Calculated properties

Within v2-sregTM, the (10-10) surface of MgNi3 (P63/mmc) (8.9 Å film) is found to have a magnetic moment per atom of 0.3 μB/atom.
Within BLYP+U, thortveitite-type Mn₂As₂O₇ (110) (15.7 Å thick) (remark: not the ground state) is found to have a magnetic moment per atom of 0.9 μB/atom.
The (010) surface plane of uranium arsenide (UAs₂) (Pnma) (7.6 Å thick) was studied in LDA, where its magnetic moment per atom equals 0.7 μB/atom.
A sheet of HoSI (Pmmn) (1L) was studied in optPBE-vdW, where its magnetic moment per atom equals 1.3 μB/atom.
ZrHf₂Ta₂Co intermetallic (I4̄m2) was studied in GAM, where its magnetic moment per atom equals 0.1 μB/atom.
The (110) surface plane of potassium sodium chromium hydride (K₂NaCrH₆) (Fm3̄m) (5.7 Å thick) was studied in PBEsol, where its magnetic moment per atom equals 0.3 μB/atom.
Within TASK, the (110) surface plane of chromium titanium telluride (CrTi₂Te₄) (C2/m) (3.6 Å thick) is found to have a magnetic moment per atom of 0.9 μB/atom.
The (110) surface plane of ZrNbMn₂ intermetallic (Fm3̄m) (8.7 Å thick) was studied in LDA (remark: doubtful: the result may owe much to the strain of another method's geometry), where its magnetic moment per atom equals 0.8 μB/atom.
VMoO5 (P4/n) was studied in BEEF-vdW (remark: doubtful), where its magnetic moment per atom equals 0.1 μB/atom.
Within r²SCAN, the (110) surface plane of manganese aluminum silicide (MnAlSi) (I4mm) (8.5 Å thick) is found to have a magnetic moment per atom of 0.3 μB/atom.
Within vdW-DF2, MoRu₄Co intermetallic (P6̄m2) is found to have a magnetic moment per atom of 0.2 μB/atom.
Within PBEsol, the (100) surface plane of magnesium manganese phosphide (MgMnP) (P4/nmm) (9.3 Å thick) is found to have a magnetic moment per atom of 0.6 μB/atom.
FeCo3Ni3 (P63/m) was studied in PBEsol, where its magnetic moment per atom equals 1.3 μB/atom.
Zr₂V₃IrGa₂ intermetallic (Imm2) was studied in mBEEF, where its magnetic moment per atom equals 0.7 μB/atom.
Within r2SCAN+rVV10, CoNiAl₆ intermetallic (R3m) is found to have a magnetic moment per atom of 0.3 μB/atom.
Within HSE06+D3(BJ), niobium vanadium selenide (NbVSe₄) (C2/m) is found to have a magnetic moment per atom of 0.3 μB/atom.
Within r²SCAN, the (100) surface of Fe3Pt (I4/mmm) (3.7 Å film) is found to have a magnetic moment per atom of 2.5 μB/atom.
Within r2SCAN+SOC, the (0001) surface plane of barium manganese nitride (Ba₃MnN₃) (P6₃/m) (5.4 Å thick) is found to have a magnetic moment per atom of 0.1 μB/atom.
A (110) film of MgMnAu2 (about 9 Å thick, with Al for the outermost Mg) was studied in HSE03, where its magnetic moment per atom equals 1.2 μB/atom.
lukechangite-(Ce) (Na₃Ce₂C₄O₁₂F) was studied in r²SCAN, where its magnetic moment per atom equals 0.1 μB/atom.
Within MVS, MnFe3Al2B4 (Cm) is found to have a magnetic moment per atom of 0.7 μB/atom. In the lab, Fe0.75Mn0.25Al0.5B (alloy, Cmmm) shows a saturation moment per atom of 0.36 μB (2 K, SQUID saturation magnetization).
Within r²SCAN, the (001) surface plane of MoCo₅Pt₆ intermetallic (Immm) (5.7 Å thick) (remark: doubtful) is found to have a magnetic moment per atom of 0.9 μB/atom.
The (110) surface of RuIr4Co3 (P4/mmm) (5.6 Å film) was studied in PBEsol, where its magnetic moment per atom equals 0.4 μB/atom.
Within HSE03, the (100) surface of URh2Ge2 (P4/nmm) (6.2 Å film) (remark: not the ground state; doubtful: the cell's symmetry or starting geometry may have kept it from a lower structure) is found to have a magnetic moment per atom of 0.6 μB/atom.